Within DFT-LDA, rhombohedral B₂AsSb [R3m, no. 160] is found to have a lattice parameter a of 3.508 Å and a lattice parameter c of 17.22 Å. Within DFT (PBEsol), the Pd(Ni) defect in trigonal CoPtNi [P3m1, no. 156] (doped with 11.1% palladium) is found to have a lattice parameter a of 2.625 Å, a lattice parameter c of 6.256 Å, a ⟨d⟩ from the doped site to its 12 NNs of 2.630 Å and a per-atom volume change ΔV/V0 of 1.190 %. Within r2SCAN meta-GGA, cubic ZnF₂ [Fm3̄m, no. 225] is found to have a lattice parameter a of 4.986 Å, a density of 5.541 g/cm^3, an average nearest-neighbor distance of 2.159 Å and an average distance from Zn to its 8 nearest neighbors of 2.159 Å. In the lab, ZnF2 (tetragonal, P42/mnm) shows a density of 4.9 g/cm³. WMoSe2Te2 [P3m1] was studied in r²SCAN+rVV10, where its lattice parameter a equals 3.417 Å and its lattice parameter c equals 27.36 Å. tetragonal ordered In₀.₇₅Al₀.₂₅P [P4̄2m, no. 111] (with -2.4% equibiaxial strain applied parallel to (001)) was studied in DFT (PBEsol), where its lattice parameter a equals 5.655 Å and its lattice parameter c equals 5.896 Å. A sheet of CdBr2 was studied in DFT (PBE), where its lattice parameter a equals 4.058 Å and its vertical height h between the lowest and highest atoms equals 3.135 Å. The Ga(Ge) defect (site 4 of 4) in monoclinic GeSi₂ [Cm, no. 8] (sublattice concentration 1/12) was studied in DFT (PBE), where its lattice parameter a equals 14.65 Å, its b-axis lattice constant equals 3.906 Å, its lattice parameter c equals 9.404 Å, its ⟨d⟩ from the doped site to its 4 NNs equals 2.425 Å and its per-atom volume change ΔV/V0 equals 0.132 %. Within r2SCAN meta-GGA, the Pb(Ga) defect in cubic ordered Nb₃Al₀.₅Ga₀.₅ [Pm3̄, no. 200] (sublattice concentration 1/4) is found to have a lattice parameter a of 5.193 Å, a ⟨d⟩ from the doped site to its 12 NNs of 2.987 Å and a per-atom volume change ΔV/V0 of 1.543 %. Within DFT (PBEsol), monoclinic InSn [C2/m, no. 12] is found to have a lattice parameter a of 5.786 Å, a b-axis lattice constant of 3.313 Å, a lattice parameter c of 5.762 Å, a density of 7.501 g/cm^3, an average nearest-neighbor distance of 3.287 Å and a cell angle beta (conventional cell) of 110.6 °. tetragonal ordered AlP₀.₂As₀.₈ [I4̄, no. 82] was studied in DFT (PBEsol), where its lattice parameter a equals 8.920 Å and its lattice parameter c equals 5.642 Å. monoclinic ordered In₀.₈Al₀.₂P₀.₄As₀.₆ [C2, no. 5] was studied in DFT (PBEsol), where its lattice parameter a equals 13.18 Å, its b-axis lattice constant equals 5.910 Å, its lattice parameter c equals 9.330 Å, its density equals 4.984 g/cm^3, its average nearest-neighbor distance equals 2.489 Å and its cell angle beta (conventional cell) equals 134.8 °. 2H-SnS2 [P-3m1] was studied in r²SCAN+D3(BJ), where its lattice parameter a equals 3.658 Å, its lattice parameter c equals 5.945 Å, its density equals 4.406 g/cm^3, its average nearest-neighbor distance equals 2.569 Å and its average interlayer distance d equals 5.945 Å. In the lab, it shows a = 3.649 Å (powder X-ray diffraction) and a density of 4.5 g/cm³ (hexagonal). The Br(S) defect (site 2 of 2) in trigonal BiNb₂SbS₄ [P3̄m1, no. 164] (sublattice concentration 1/16) was studied in DFT (PBE), where its lattice parameter a equals 3.384 Å, its lattice parameter c equals 17.68 Å, its ⟨d⟩ from the doped site to its 3 NNs equals 2.659 Å and its per-atom volume change ΔV/V0 equals 1.270 %. The Cl(Te) defect (site 5 of 5) in triclinic ordered Mg₀.₄Cd₀.₆Te [P1, no. 1] (sublattice concentration 1/15) was studied in DFT (PBE), where its lattice parameter a equals 4.668 Å, its b-axis lattice constant equals 4.669 Å, its lattice parameter c equals 19.09 Å, its ⟨d⟩ from the doped site to its 4 NNs equals 2.876 Å and its per-atom volume change ΔV/V0 equals 0.421 %. chalcopyrite CdSiAs₂ was studied in r2SCAN meta-GGA, where its lattice parameter a equals 5.926 Å and its lattice parameter c equals 10.93 Å. In experiments on it, a = 5.884, c = 10.882 Å (chalcopyrite, 298 K). Within DFT (PBE), the Si(Ga) defect in a sheet of GaSe (sublattice concentration 1/18) is found to have a lattice parameter a of 3.844 Å, a vertical height h between the lowest and highest atoms of 4.871 Å, a ⟨d⟩ from the doped site to its 4 NNs of 2.402 Å and a ΔA_atom/A_atom of 1.024 %. Within DFT (PBE), rhombohedral ordered Mg₀.₄Zn₀.₆O [R3m, no. 160] is found to have a lattice parameter a of 3.271 Å and a lattice parameter c of 39.83 Å. Within DFT (PBE), monoclinic IrPd₂NiGe₂ [P2₁/m, no. 11] is found to have a lattice parameter a of 6.402 Å, a b-axis lattice constant of 3.766 Å and a lattice parameter c of 7.436 Å. B20 MnSi [P2₁3, no. 198] was studied in DFT (PBEsol), where its lattice parameter a equals 4.470 Å, its density equals 6.173 g/cm^3, its average nearest-neighbor distance equals 2.258 Å and its smallest interatomic separation equals 2.258 Å. Experiment gives MnSi (P213) a = 4.558 Å (B20, powder, 298 K, XRD Rietveld refinement) and a density of 5.9 g/cm³ (288 K). Within r2SCAN meta-GGA, orthorhombic Ta₃TiC₄ [Cmmm, no. 65] is found to have a lattice parameter a of 6.273 Å, a b-axis lattice constant of 8.880 Å and a lattice parameter c of 3.138 Å. Ir was studied in DFT (PBE), where its lattice parameter a equals 3.872 Å. Experimentally, it has a = 3.831 Å (fcc, 293 K). Within DFT-LDA, the In(Sn) defect in cubic ordered Sn₀.₅Ge₀.₅ [F4̄3m, no. 216] (doped with 25% indium) is found to have a lattice parameter a of 6.049 Å, a ⟨d⟩ from the doped site to its 4 NNs of 2.598 Å and a per-atom volume change ΔV/V0 of -0.396 %. Within DFT (PBEsol), the Ge(P) defect in orthorhombic ordered In₀.₅Al₀.₅P₀.₅Sb₀.₅ [Pmm2, no. 25] (sublattice concentration 1/8) is found to have a lattice parameter a of 4.135 Å, a b-axis lattice constant of 4.290 Å, a lattice parameter c of 6.121 Å, a ⟨d⟩ from the doped site to its 4 NNs of 2.534 Å and a per-atom volume change ΔV/V0 of 0.663 %. Within r2SCAN meta-GGA, orthorhombic Y₂Sc₃N₅ [Immm, no. 71] is found to have a lattice parameter a of 3.290 Å, a b-axis lattice constant of 4.695 Å and a lattice parameter c of 16.53 Å. Within DFT (PBE), a (001)-cut slab of AlCu (thickness t ≈ 13 Å (ordered-cell indices)) is found to have a lattice parameter a of 2.854 Å, a b-axis lattice constant of 8.736 Å, an average nearest-neighbor distance of 2.490 Å and a vertical height h between the lowest and highest atoms of 11.17 Å. Within r2SCAN meta-GGA, the Ga(In) defect in cubic ordered NiAl₀.₇₅In₀.₂₅ [Im3̄m, no. 229] (sublattice concentration 1/4) is found to have a lattice parameter a of 5.838 Å, a ⟨d⟩ from the doped site to its 8 NNs of 2.449 Å and a per-atom volume change ΔV/V0 of -1.803 %. monoclinic Sn₂PtS₃Se₃ [Cm, no. 8] was studied in r²SCAN+rVV10, where its lattice parameter a equals 19.12 Å, its b-axis lattice constant equals 3.703 Å and its lattice parameter c equals 5.902 Å. monoclinic ordered Sb₂S₁.₅Te₁.₅ [Cm, no. 8] was studied in PBE+D3(BJ), where its lattice parameter a equals 19.41 Å, its b-axis lattice constant equals 4.078 Å, its lattice parameter c equals 7.039 Å, its density equals 5.805 g/cm^3, its average nearest-neighbor distance equals 2.780 Å and its cell angle beta (conventional cell) equals 97.27 °. The Hg(Ga) defect (site 1 of 4) in triclinic ordered Ga₀.₅Al₀.₅As₀.₃₇₅Sb₀.₆₂₅ [P1, no. 1] (sublattice concentration 1/8) was studied in DFT (PBE), where its lattice parameter a equals 4.258 Å, its b-axis lattice constant equals 7.405 Å, its lattice parameter c equals 14.75 Å, its ⟨d⟩ from the doped site to its 4 NNs equals 2.730 Å and its per-atom volume change ΔV/V0 equals 0.790 %. Within DFT (PBE), rhombohedral AgSnTeSe [R3m, no. 160] is found to have a lattice parameter a of 4.201 Å, a lattice parameter c of 20.31 Å, a density of 6.950 g/cm^3, an average nearest-neighbor distance of 2.911 Å and a smallest interatomic separation of 2.868 Å. monoclinic NaInW₂O₈ [P2, no. 3] was studied in DFT-LDA, where its lattice parameter a equals 4.887 Å, its b-axis lattice constant equals 5.766 Å and its lattice parameter c equals 4.991 Å. Within PBE+D3(BJ), triclinic Bi₃SbSeTe₅ [P1, no. 1] is found to have a lattice parameter a of 4.320 Å, a b-axis lattice constant of 7.472 Å and a lattice parameter c of 10.29 Å.